Simulation summary

KOsSi (P4/nmm, #129)
functional: G₀W₀@r2SCAN
G0W0 electron lifetime at 2 eV: 4.1 fs
electron IMFP at 2 eV (G0W0): 1.7 nm
electron IMFP at 5 eV (G0W0): 0.6 nm
hot-hole lifetime at 2 eV (G0W0): 2.5 fs
hole λ_inel (2 eV, G₀W₀): 0.86 nm

NdSb2 (Cmce)
functional: r2SCAN+rVV10
G-modulus: 33 GPa
Young's modulus of elasticity: 85 GPa

In3GaP4 (P-43m)
functional: a fit to the RPA's screening (on r2SCAN's bands)
screening wave vector: 1.20 Å⁻¹

BaY2O4 (Pnma), gap: HSE06, wavelength: 589, thickness: 500
functional: r2SCAN with independent particles and HSE06's gap, at 589 nm
n at 589 nm (for ħω < direct E_g): 1.976
double refraction at 589 nm (if that is longer than the direct-gap wavelength): 0.025

Ho5Tl2Sb2(401) (Cmce, #64)
functional: r²SCAN
workfunction: 3.63 eV

wolframite-type magnesium tungsten oxide (P2/c, #13), gap: HSE06, wavelength: 589, thickness: 500
functional: an independent-particle absorption spectrum (r2SCAN, shifted to HSE06's gap)
calculated absorption onset relative to the band gap: 0.08 eV
n at 589 nm: 2.14
birefringence (λ = 589 nm): 0.109
expt.: refractive index 2.0478 (at 633 nm, middle principal value, prism coupler)

CaTa4O11 (P6322)
functional: r2SCANh
enthalpy of formation: -3.23 eV/atom

Ga2TeS2 (I41md, #109)
functional: r2SCAN+rVV10
highest piezoelectric coupling k² for thickness-longitudinal vibration: 0.3 %
largest d_33 over all crystal orientations: 2.63 pC/N
largest e_33 over all crystal orientations: 0.10 C m⁻²
largest thin-film transverse piezoelectric coefficient e31,f: 0.13 C m⁻²
largest g_33 over all crystal orientations: 39.9 mV m/N
maximum energy harvesting figure of merit e31,f²/ε: 0.3 GPa

Al2V2O7 (C2/c)
functional: r2SCAN+U
remark: the magnetic order is undecided
largest atom-resolved magnetic moment: 0.77 μB
magnetization: 0.19 T
energy by which FM order is favored over the best competing order: 0.0 meV per magnetic atom

Ag2MoO4 (silver(I) molybdate) (Fd-3m, #227)
functional: r²SCAN
calculated E_g^dir: 2.42 eV
expt.: optical gap 3.38 eV (the highest of five samples, the lowest being 3.30 eV, at an unstated temperature, by diffuse reflectance, on a powder)

Cu2SiTe3 (Cc, #9)
functional: r2SCAN+rVV10
enthalpy of formation: -0.09 eV/atom

inverse spinel Zn2SnO4 (Imma), (110) surface
functional: r²SCAN
surface energy: 1.19 J/m2

Mo2Be(112) (I4/mcm, #140)
functional: r²SCAN
workfunction: 4.33 eV

Mg2VO3 (P-3m1, #164), temperature: 300, mass of: O, mass: 21.9
functional: Boltzmann equation in r2SCAN, with O's mass set to 21.9
remark: without scattering by spins
κ_L along b at 300 K (r2SCAN, phonon BTE, modified mass for one element): 40.87 W/m-K
lattice thermal conductivity along the c axis at 300 K (BTE, r2SCAN, one element's mass modified): 28.28 W/m-K

La2Sn2O7 (Fd-3m), temperature: 300, grain: 20, mass of: La, mass: 24.3
functional: Boltzmann equation in the hybrid HSE06, with La's mass set to 24.3
HSE06 mean phonon thermal conductivity κ_ph from the Boltzmann transport equation for 20 nm grains at 300 K with the mass of one atomic species altered: 3.12 W/m-K

In2AsSe (P4/mmm)
functional: r²SCAN
G-modulus: 38 GPa
Young's modulus of elasticity: 97 GPa

ZnInGaSe4 (I-4, #82)
functional: r2SCANh
volume per atom: 25.6 Å3/atom

L12 Fe3Ge, double counting: fixed, kelvin: 600, wavelength: 300
functional: r2SCAN+DMFT at 600 K with a fixed double counting, paramagnetic, from the conductivity under 0.5 eV
DMFT plasma energy from the partial conductivity sum rule with a cutoff of 0.5 eV: 4.31 eV

La3O3Se (R-3, #148), gap: G0W0, wavelength: 193, period: 100, width: 30, height: 150
functional: r2SCAN+rVV10 with the gap of G₀W₀@r2SCAN, with independent particles
193 nm refractive index (RI) of the film: 2.43
optical constant k of the film at 193 nm: 1.15

AlTaO4 (aluminium tantalate) (C2/m, #12)
functional: r²SCAN
G-modulus: 88 GPa
Young's modulus of elasticity: 229 GPa

LaPdBi (F-43m, #216), temperature: 300
functional: Boltzmann equation in PBEsol
directionally averaged lattice thermal conductivity κ_l at 300 K from the phonon BTE with PBEsol force constants: 3.52 W/m-K
lattice thermal conductivity along the least conductive direction at 300 K (BTE, PBEsol): 3.52 W/m-K
lattice thermal conductivity anisotropy κ_max/κ_min at 300 K (PBEsol, BTE): 1.00
average phonon linewidth-to-frequency ratio at 300 K from the Boltzmann transport equation with PBEsol: 1.10 %
ratio of off-diagonal to total phonon thermal conductivity at 300 K in a PBEsol BTE calculation: 1.29 %

Sc2ZnS (Cmcm)
functional: r²SCAN
enthalpy of formation: -1.24 eV/atom

BaZnSi (P63/mmc, #194)
functional: r²SCAN
current spin polarisation (positive for majority spin): 0.00 %
ħω_p (minimum over directions): 1.20 eV
plasma frequency maximized over polarization directions: 2.31 eV
ρλ: 58.4 10⁻¹⁶ Ω m²
best-axis resistivity scaling figure of merit ρ_0 × λ: 45.3 10⁻¹⁶ Ω m²
highest ρλ among the transport axes: 138.2 10⁻¹⁶ Ω m²

ScCuSi(11-21) (P-62m, #189)
functional: r²SCAN
surface energy: 1.61 J/m2